DFT results

Formula; Space group; System; observed; Method; Remark; Result
cubic BaTiO3; -; at a pressure of 16 GPa; -; LDA; doubtful; harmonic mean of the directional hole effective masses 0.558 m_0
C10H18Br2N4S2Sn; P-1, No. 2; -; -; r²SCAN+rVV10; doubtful: the cell's symmetry or starting geometry may have kept it from a lower structure; harmonic mean of the directional hole effective masses 3.442 m_0
ZnAl2HfN4; Pm, No. 6; -; -; PBEsol; doubtful; harmonic mean of the directional hole effective masses 4.680 m_0
In2Ga3P5; Imm2, No. 44; -; -; mBEEF; -; harmonic mean of the directional hole effective masses 0.254 m_0
RbKC2O2; Cmcm, No. 63; +3% strain along [010], no Poisson relaxation; -; PBEsol; doubtful; harmonic mean of the directional hole effective masses 2.631 m_0
C2H3InClN; P2_1/m, No. 11; at a pressure of 0.5 GPa; -; optB86b-vdW; -; harmonic mean of the directional hole effective masses 0.114 m_0
Pb5S2SeTe2; I4mm, No. 107; -; -; r2SCAN; -; harmonic mean of the directional hole effective masses 0.303 m_0
CsRbLi2Te2; P4mm, No. 99; -; -; PBEsol; -; "harmonic mean of the directional hole effective masses 0.701 m_0; shear modulus (VRH average) 10.12 GPa; VRH-averaged elastic modulus E 25.58 GPa; second-order elastic constant C11 35.95 GPa; second-order elastic constant C12 8.58 GPa"
C6H6BFO2; P2_1/c, No. 14; (010) in-plane biaxial strain of +1%; -; rVV10; doubtful; harmonic mean of the directional hole effective masses 3.849 m_0
PbBeZn2Se4; P3m1, No. 156; -; -; TASK; -; harmonic mean of the directional hole effective masses 0.478 m_0
BaCaMg4As4; Cmme, No. 67; -; -; PBEsol; doubtful: the gap is so narrow that the bands may be inverted; harmonic mean of the directional hole effective masses 0.387 m_0
ScInPbCl6; P312, No. 149; using the ScInPbBr6 cell parameters; -; WC; -; harmonic mean of the directional hole effective masses 1.647 m_0
YAgSSe; P2_1, No. 4; at a pressure of 4 GPa; -; optB88-vdW; -; harmonic mean of the directional hole effective masses 0.515 m_0
LiLuNiPb; F-43m; -; -; LDA; -; harmonic mean of the directional hole effective masses 0.248 m_0
Ba3HfMn2O9; P-3m1, No. 164; -; -; r2SCAN; doubtful; harmonic mean of the directional hole effective masses 1.451 m_0
monoclinic NiWO4; -; ε_[010] = +3%, uniaxial; NiWO4 (P2/c): ordered moment 2.25 μB (for Ni, by neutron diffraction, on a single crystal); PBEsol; -; "harmonic mean of the directional hole effective masses 1.042 m_0; largest on-site spin moment 1.515 μB; elastic strain energy 5.028 meV per atom; stress along the uniaxial loading direction (positive for tension) 5.322 GPa"